| Formula | Space group | System | measured | Theory | Remark | Result |
|---|---|---|---|---|---|---|
| AlSn$_{3}$Ca$_{2}$ | Cm | - | - | DFT-PBEsol | without LO-TO splitting | top zone-centre optical mode 240 1/cm |
| CdPb3Sn2Se6 | Pm | at 3 GPa | - | PET-OMat-S (machine-learned potential) | - | lowest ω$_{opt}$(Γ) (< 0 if imaginary) 24.79 1/cm |
| Pt$_{3}$Ca$_{2}$Si | R-3m | - | - | MACE-MPA-0 (machine-learned potential) | - | ΔH$_{f}$ -1.00 eV/atom |
| Ge3Si | P-4m2 | at 2 GPa | - | GFN1-xTB (tight binding) | - | cell volume per atom 23.1 A^3/atom |
| rock-salt thallous bromide | Fm-3m | - | TlBr (Pm-3m): smallest direct gap 3.05 eV (optical) | DSH | - | calculated direct gap E$_{g}$,dir 3.526 eV |
| LaKSe$_{2}$ | P6$_{3}$/mmc | - | - | DFT (LDA) | - | C$_{33}$ 56.55 GPa; C$_{44}$ 21.04 GPa; Poisson's ratio (Voigt–Reuss–Hill average) 0.263; longitudinal wave velocity of the polycrystalline aggregate 3.816 km s⁻¹; shear sound speed (polycrystalline) 2.163 km s⁻¹; Debye temperature from elastic wave velocities 229.8 K |
| Pd$_{3}$Nb$_{2}$ | Immm | - | - | MACE-MPA-0 (machine-learned potential) | without LO-TO splitting | top zone-centre optical mode 178 1/cm |
| Mg3SnS4 | P4/mmm | - | - | DFT-r2SCAN | - | cell volume per atom 19.7 A^3/atom |
| Ga$_{2}$Se$_{2}$Te | I4$_{1}$md | uniaxial strain ∥ [001]: +0.5% | - | DFT-r2SCAN | - | low-frequency dielectric constant 8.8 |
| Mn$_{4}$TiSc | F-43m | - | - | DFT-PBEsol | without LO-TO splitting | top zone-centre optical mode 370 1/cm |
| CuAuZnGeTe4 | I-4 | - | - | DFT-r2SCAN | - | mass per unit volume 6.605 g cm⁻³; mean NN distance 2.617 Å; a 6.105 Å; unit-cell parameter c 12.26 Å; mean distance between the tellurium site and the 4 closest atoms 2.648 Å |
| Hg5S2Se2Te | I-4m2 | - | - | DFT-PBEsol | - | ΔH$_{f}$ -0.18 eV/atom |
| NaAlGeO4 | I-4 | on the lattice of NaGaGeO4 | - | DFT-PBEsol | - | low-frequency dielectric constant 6.4 |
| CdHgSTe | R3m | - | - | DFT-r2SCAN | - | ΔH$_{f}$ -0.42 eV/atom |
| Fe$_{2}$LaP$_{2}$ | I4/mmm | 6 GPa | - | CHGNet 0.3.0 (machine-learned potential) | - | lowest ω$_{opt}$(Γ) (< 0 if imaginary) 96.86 1/cm |
| Cu$_{3}$Ti$_{2}$Hf | P-3m1 | - | - | PBEsol+SOC | - | net magnetization 0.40 Bohr magnetons per atom |
| ordered Ge$_{0.5}$Si$_{1.5}$C$_{3}$ | Cm | - | - | DFT-r2SCAN | - | lowest ω$_{opt}$(Γ) (< 0 if imaginary) 157.6 1/cm |
| monoclinic nickel diphosphide | C2/c | - | formation enthalpy -129.3 kJ/mol (298 K, relative to white phosphorus) | SCAN | doubtful: it includes the strain energy of another functional's geometry | ΔH$_{f}$ -0.41 eV/atom |
| Bi$_{3}$SbO$_{2}$S$_{4}$ | Cm | - | - | DFT-PBEsol | - | ΔH$_{f}$ -0.67 eV/atom |
| TiNa$_{3}$F$_{7}$ | R3m | - | - | DFT-PBEsol | - | mean electronic dielectric constant ε$_{∞}$ 2.183; long-wavelength index of refraction (isotropic average) 1.478; linear birefringence (e-ray index minus o-ray index) 0.009 |
| AlNaTe$_{2}$ | P-3m1 | - | - | BEEF-vdW | - | hole effective mass (harmonic mean over directions) 0.394 m₀; Hill shear modulus 19.99 GPa; VRH Young's modulus 50.61 GPa; C$_{11}$ 74.11 GPa; C$_{12}$ 27.14 GPa |
| RbScSnBr6 | P312 | - | - | vdW-DF2 | doubtful | hole effective mass (harmonic mean over directions) 4.342 m₀ |
| Au$_{3}$W | Pmmm | - | - | SCAN | - | electronic DOS in a window of about ±0.2 eV centered on the Fermi energy 0.540 states/eV per atom; ⟨v$_{F}$⟩ 4.891 10⁵ m/s |
| Zn$_{3}$CuSc$_{2}$ | R-3m | - | - | DFT-r2SCAN | doubtful | resistivity ρ at 300 K 26.3 μΩ·cm |
| Bi$_{3}$Y$_{3}$La$_{3}$Te$_{2}$Se | Cm | 3 GPa | - | r2SCAN+SOC | - | electronic DOS in a window of about ±0.4 eV centered on the Fermi energy 0.448 states/eV per atom |
| Mg2Zn3Se4Te | Imm2 | at 4 GPa | - | TPSSh | - | calculated direct gap E$_{g}$,dir 2.374 eV |
| ordered PbSe$_{0.25}$S$_{0.5}$Te$_{0.25}$ | Cmmm | - | - | DFT-PBEsol | doubtful: the cell and its end members may not have kept one structure | alloy formation enthalpy from the Cmmm parent compounds Pb$_{4}$Se$_{3}$Te and Pb$_{4}$S$_{3}$Te 19.79 meV atom⁻¹ |
| InGeSb$_{2}$ | R-3m | same cell size and shape as InSnSb$_{2}$ | - | AM05 | - | electronic DOS in a window of about ±0.2 eV centered on the Fermi energy 0.607 states/eV per atom; ⟨v$_{F}$⟩ 9.078 10⁵ m/s |
| Sn$_{3}$NiSr | I4mm | - | - | DFT-PBEsol | - | out-of-plane (c-axis) ρλ product 23.30 10⁻¹⁶ Ω m² |
| CaOCl | C2/m | - | - | HSE06+D3(BJ) | - | cell volume per atom 18.8 A^3/atom |
| MoTa$_{3}$Si$_{2}$C$_{2}$ | P3m1 | - | - | MACE-MPA-0 (machine-learned potential) | - | cell volume per atom 13.4 A^3/atom |
| Mo$_{3}$Ta | Immm | [010]–[001] shear strain: +4.5% | - | DFT-r2SCAN | - | mean NN distance 2.737 Å; shortest Ta–neighbor distance in the first coordination shell 2.757 Å; longest Ta bond length in the first coordination shell 2.788 Å |